Simulation summary

Within r2SCAN meta-GGA, AlAs [P4_2/mnm] (remark: without LO-TO splitting) is found to have a maximum zone-center phonon frequency (no LO-TO splitting) of 378 cm-1. In experiments on AlAs (zinc blende, F-43m), the highest zone-centre phonon is 363 cm⁻¹ (Raman).
Within r²SCAN+rVV10, GdOBr [P4/nmm] (at 300 K) is found to have an a-axis lattice thermal conductivity of a single 100 nm grain of 7.4 W/m·K, a phonon thermal conductivity in the b direction inside one 100 nm grain of 7.4 W/m·K and a κL ∥ c (within one 100 nm grain) of 0.97 W/m·K.
LiSmO2 [P2_1/c] was studied in r2SCAN meta-GGA, where its rms displacement of Li along the a axis at 298 K equals 0.096 Å, its rms vibrational amplitude of Li in the b direction at 298 K equals 0.087 Å, its u_rms of Li along c at 298 K equals 0.153 Å, its rms displacement of Sm along the a axis at 298 K equals 0.063 Å, its rms vibrational amplitude of Sm in the b direction at 298 K equals 0.061 Å and its u_rms of Sm along c at 298 K equals 0.065 Å.
β-RuP4 [P-1] (at 600 K) was studied in r2SCAN meta-GGA, where its phonon frequency at which cumulative κ_lat reaches 50% of the total equals 98 cm-1 and its phonon frequency at which cumulative κ_lat reaches 90% of the total equals 186 cm-1.